DFT results

We ran revPBE on VTiO4 in Cmmm (on the lattice of GeTiO4) and found that its magnetic moment per atom is 0.17 μB/atom.

We ran PBE+D3(BJ) on Ag3AuCu2Sn2 in Amm2 and found that its density of states within about 0.2 eV of the Fermi energy is 0.269 states/eV per atom.

When rhombohedral InGaNSb in No. 160 is calculated with optB88-vdW, the compression modulus is 61 GPa.

We ran LDA on Cu2ZnSnSe4 in I-42m (-2% uniaxial strain along [001]) and found that its strain energy per atom is 1.352 meV atom⁻¹ and its applied uniaxial stress (σ > 0 for tension) is -0.925 GPa.

When trigonal Ni3In5Al in No. 156 is calculated with MACE-MPA-0 (machine-learned potential), the compression modulus is 74 GPa.

When trigonal MgZnO2 in No. 156 is calculated with LAK, the theoretical Eg^dir is 2.028 eV. Experiment gives MgZnO2 (alloy, P63mc) a band gap of 4.5 eV (film).

We ran r²SCAN on AlB2-type titanium diboride (remark: without LO-TO splitting) and found that its top zone-centre optical mode is 892 cm-1.

When CdI2-type hafnium disulphide is calculated with PBE+D3(BJ), the electron effective mass is 0.56 mₑ.

We ran GGA-PBEsol on hexagonal KCuAs in No. 194 (remark: doubtful) and found that its density of states within about 0.2 eV of the Fermi energy is 0.688 states/eV per atom.

We ran GGA-PBE on Co3Cu2 in C2/m (-0.8% biaxial strain in the (100) plane) and found that its density of states within about 0.2 eV of the Fermi energy is 1.014 states/eV per atom, its spin polarization near the Fermi level is -68.52 % and its maximum spin magnetic moment on a single atom is 1.592 μ_B.

When zinc-blende aluminium phosphide in No. 216 (on the lattice of GaP) is calculated with GGA-PBE, the theoretical Eg^dir is 3.438 eV. Measurements on unstrained AlP (F-43m) find a smallest direct gap of 3.6 eV (298 K, at zone centre).

When orthorhombic ZrNb2N3 in No. 71 (+1.2% biaxial strain in the (100) plane) is calculated with r²SCAN, the density of states within about 0.2 eV of the Fermi energy is 0.373 states/eV per atom.